Q: What does r²SCAN give for MnIrCoAl (F-43m) (remark: without LO-TO splitting)?
A: The highest optical phonon frequency at Γ is 333 cm^-1.

Task: estimate the PET-OMAD-S (machine-learned potential) result for Hf<sub>4</sub>Al<sub>2</sub>S (P-1) (remark: doubtful: it relaxed to a cell whose proportions differ from the given one's by over 8%).
Answer: volume per atom 18.8 A^3/atom

Q: What does LDA give for a neutral Ca monovacancy (V<sub>Ca</sub>) in Ca<sub>2</sub>Sc<sub>2</sub>Sb<sub>2</sub>P (I4/mmm) (35-atom cell, μ<sub>i</sub> = μ<sub>i</sub>(pure element)) (remark: doubtful: it includes the strain energy of another functional's geometry)?
A: The defect formation energy is 1.77 eV.

Q: What does r²SCAN give for a (110) film of Ti<sub>4</sub>RhAg (approximately 8 Å thick) (remark: doubtful: the cells may be in different spin or electronic states, so their differences needn't come from the stated change)?
A: The work function is 4.07 eV.

Task: estimate the HSE result for substitutional Fe on the Ni site (Fe<sub>Ni</sub>) in MgNi<sub>2</sub>P<sub>2</sub> (I4/mmm) (substitution level 1/10).
Answer: density of states within about 0.4 eV of the Fermi energy 0.298 states/eV per atom

Task: estimate the HSE result for the (100) surface plane of ordered Mg<sub>0.5</sub>Zn<sub>0.5</sub>O (P-4m2) (14.6 Å thick).
Answer: computed lowest direct band-gap energy E<sub>dir</sub> 3.485 eV
As measured, Mg0.5Zn0.5O (alloy, P63mc) has a band gap of 4.5 eV (film).

Q: What does GGA-PBEsol give for the (101) surface of Ca5Zn4Ga (P4/mmm) (7.1 Å film)?
A: The surface energy γ is 0.94 J/m^2.

Task: estimate the HSEsol result for the (10-11) surface plane of Pt<sub>2</sub>CuIn<sub>4</sub> (R-3m) (3.7 Å thick).
Answer: work function 4.03 eV